Simulation summary

With HISS, we obtain for KScS<sub>2</sub> (P-3m1) (remark: without LO-TO splitting) a highest zone-center phonon frequency of 361 cm⁻¹.
Calculations on rock-salt TlBr with vdW-DF3-opt1 (remark: without LO-TO splitting) yield a highest zone-center phonon frequency of 66 cm⁻¹. When TlBr (Pm-3m) is measured, the zone-centre TO phonon is 43 cm⁻¹ (table mostly at 300 K).
With SevenNet-0 (machine-learned potential), we obtain for Pb6S5Te (C2/m) (remark: without LO-TO splitting) a highest zone-center phonon frequency of 199 cm⁻¹.
Calculations on FePt (P4/nmm) with HSE06 hybrid DFT (remark: doubtful: it relaxed to a cell whose proportions differ from the given one's by over 8%; without LO-TO splitting) yield a highest zone-center phonon frequency of 287 cm⁻¹.
Calculations on cubic InN ((001) plane strained biaxially by +0.8%) with PET-OMat-S+D3(BJ) (machine-learned potential) (remark: without LO-TO splitting) yield a highest zone-center phonon frequency of 447 cm⁻¹. When InN (F-43m) is measured, the highest zone-centre phonon is 457 cm⁻¹ (film, Raman scattering).
Calculations on Al<sub>4</sub>NP<sub>2</sub>Sb (P-4m2) ((110) plane strained biaxially by -1.6%) with DFT (PBEsol) (remark: without LO-TO splitting) yield a highest zone-center phonon frequency of 483 cm⁻¹.
With DFT (PBEsol), we obtain for ZrGeO<sub>4</sub> (Pmn2<sub>1</sub>) (remark: without LO-TO splitting) a highest zone-center phonon frequency of 785 cm⁻¹. Experiment gives ZrGeO4 (I41/a) a highest zone-centre phonon of 802 cm⁻¹ (powder, Raman spectroscopy).
Calculations on HfAuCuZn (F-43m) with optB86b-vdW (remark: without LO-TO splitting) yield a highest zone-center phonon frequency of 151 cm⁻¹.